Computed values

Task: estimate the AM05 result for Al2 C1 N1 Ti4 in P$\bar{3}$m1 (at a pressure of 5 GPa).
Answer: calculated energy gap 0.0 eV

Task: estimate the DFT (PBE) result for Bi1 Cl1 Mn2 in P3m1 (at a pressure of 6 GPa).
Answer: magnetic moment per atom 0.0 Bohr magnetons per atom

Q: What does RPBE give for rocksalt ZrN in Fm$\bar{3}$m (under biaxial strain of -1.5% in the (001) plane) (remark: without LO-TO splitting)?
A: The maximum zone-center phonon frequency (no LO-TO splitting) is 505 cm-1.

Q: What does PBE+D3(BJ) give for a two-dimensional structure of Ge1 S1 Se1 (biaxial strain ε$_{∥}$ = -1%) (remark: without LO-TO splitting)?
A: The maximum zone-center phonon frequency (no LO-TO splitting) is 361 cm-1.

Task: estimate the GFN1-xTB (tight binding) result for Al1 B5 N6 in P3m1 (-1% strain applied along the [1$\bar{1}$00] axis).
Answer: volume 7 Å^3/atom

Task: estimate the DFT (PBE) result for a two-dimensional structure of Co1 Nb1 Te2 (biaxial strain ε$_{∥}$ = -1%).
Answer: work function φ 4.3 eV

Task: estimate the rev-vdW-DF2 result for Al1 B2 N3 in Cmcm.
Answer: distance from aluminum to the furthest atom in its first coordination sphere 1.819 Å

Q: What does r2SCAN meta-GGA give for Sn3Si2GeO12 in P2 (at 2.5 GPa)?
A: The calculated minimum direct energy gap is 2.746 eV.

Q: What does DFT (PBE) give for body-centered cubic K (at a pressure of 1 GPa)?
A: The density of states within about 0.2 eV of the Fermi energy is 0.698 states/eV per atom, the average v$_{F}$ is 8.360 10⁵ m/s, the Drude plasma energy ħω_p averaged over directions is 4.459 eV and the directionally averaged resistivity–mean free path product is 19.77 10⁻¹⁶ Ω m².
Measurements on K (Im-3m) at ambient pressure find a plasma energy of 3.84 eV (300 K, extrapolated from infrared, Drude fit from infrared).

Task: estimate the revPBE result for Pb1 S1 Se1 Zn1 in P3m1.
Answer: electron effective mass 0.40 m_e

Task: estimate the HSE06 hybrid DFT result for a two-dimensional structure of Bi1 Br4 Li1 (biaxial strain ε$_{∥}$ = -0.5%).
Answer: calculated energy gap 3.3 eV

Task: estimate the PBE+U result for Cr1 Cs1 F6 Mg1 in Imma.
Answer: magnetic moment per atom 0.3 Bohr magnetons per atom

Q: What does DFT (PBE) give for Ge1 O8 Zr3 in I$\bar{4}$2m?
A: The formation enthalpy is -3.0 eV/atom.

Task: estimate the revPBE result for CoPtNi2Al4 in I4/mmm (-1% biaxial strain in the (001) plane).
Answer: density of states within about 0.2 eV of the Fermi energy 0.480 states/eV per atom, spin polarization near the Fermi level -22.14 % and maximum atom-resolved spin moment 0.890 μ_B

Q: What does DFT (PBE) give for Co1 Lu1 Ni4 Pb1 in Pnma?
A: The maximum atom-resolved spin moment is 1.380 μ_B.

Task: estimate the PET-MAD-S 1.6 (machine-learned potential) result for Hf1 N3 Zr2 in I4/mmm.
Answer: Hill shear modulus 133.9 GPa, Young's modulus (Voigt–Reuss–Hill average) 332.2 GPa, elastic stiffness c11 381.0 GPa, elastic stiffness c12 184.1 GPa, elastic stiffness c13 79.20 GPa and elastic stiffness c33 476.0 GPa

Task: estimate the rev-vdW-DF2 result for InAgB2C2 in P-3m1.
Answer: density 6.605 g/cm^3, average nearest-neighbour interatomic distance 2.009 Å, cell parameter a 2.821 Å, lattice parameter c 9.789 Å and In-site bond length averaged over the 18 nearest neighbours 3.051 Å

Q: What does DFT (PBE) give for O9 Te1 W2 in Cmmm (remark: doubtful)?
A: The directional harmonic mean hole mass ⟨1/m$_{h}$*⟩⁻¹ is 1.727 m_e.

Q: What does DFT (PBE) give for Ga2 In2 Se1 Te3 in Fmm2 (at a pressure of 1.5 GPa)?
A: The distance from gallium to the furthest atom in its first coordination sphere is 2.678 Å and the ΔV/V is -6.100 %.

Q: What does PET-MAD-S 1.6 (machine-learned potential) give for δ-WN in P-6m2 (+3.6% uniaxial strain along [1-100], other dimensions held)?
A: The total energy per atom referenced to zero strain is 20.28 meV per atom and the tension-positive uniaxial stress is 16.86 GPa.

Q: What does vdW-DF-cx give for Au1 Zn2 in I4/mmm (+1.5% strain applied along the [110] axis)?
A: The calculated energy gap is 0.0 eV.

Task: estimate the DFT (PBE) result for Hg2 Pt1 in Fm$\bar{3}$m.
Answer: density 14.22 g/cm^3, average nearest-neighbour interatomic distance 2.828 Å, cell parameter a 6.531 Å and Hg-site bond length averaged over the 4 nearest neighbours 2.828 Å
Experiment gives Hg2 Pt1 (Hg2 Pt1 type, tetragonal, P4/mmm) a density of 15.6 g/cm³ (calculated from lattice parameters).

Q: What does DFT (PBEsol) give for a two-dimensional structure of Pt1 Se4 Sn1 (biaxial strain ε$_{∥}$ = +1%)?
A: The electron affinity (EA) is 4.7 eV.

Task: estimate the DFT-LDA result for Ga2SbBr in P-6m2.
Answer: formation enthalpy -0.2 eV/atom

Q: What does LAK give for P2 S6 Ti1 in Fdd2 (remark: doubtful: it includes the strain energy of another functional's geometry)?
A: The formation enthalpy is -0.8 eV/atom.

Task: estimate the PET-OMAD-S (machine-learned potential) result for Al1 As1 In1 Sb1 in Pmm2.
Answer: Hill shear modulus 24.80 GPa and Young's modulus (Voigt–Reuss–Hill average) 64.17 GPa

Task: estimate the B3LYP result for Na2 O1 S1 in P31m.
Answer: calculated energy gap 2.8 eV

Q: What does DFT (PBEsol) give for V3C2F in P-4m2?
A: The magnetic moment per atom is 0.2 Bohr magnetons per atom.

Q: What does r2SCAN meta-GGA give for Co1 Fe1 Ni1 Pd1 in P4mm?
A: The magnetic moment per atom is 1.5 Bohr magnetons per atom.
In experiments on Co1 Fe1 Ni1 Pd1 (alloy, Fm-3m), the saturation moment per atom is 1.453 μB (50 K, isothermal magnetization).

Q: What does DFT-LDA give for monoclinic InSe?
A: The Hill shear modulus is 21.19 GPa and the Young's modulus (Voigt–Reuss–Hill average) is 54.95 GPa.

Task: estimate the r2SCAN+rVV10 result for O2 Pb1 Sn1 in P4mm.
Answer: volume 18 Å^3/atom

Q: What does PBE+D3(BJ) give for Bi1 Cl6 Li1 Rb2 in P4/mmm?
A: The directional harmonic mean hole mass ⟨1/m$_{h}$*⟩⁻¹ is 0.205 m_e.